Simulation summary

Within DFT (PBE), CuBiSeCl2 in Pnma (compare: mixture) is found to have a band-gap energy calculated with the Perdew–Burke–Ernzerhof functional of 0.68 eV. Measurements on it find a band gap of 1.33 eV (powder, 300 K, diffuse reflectance).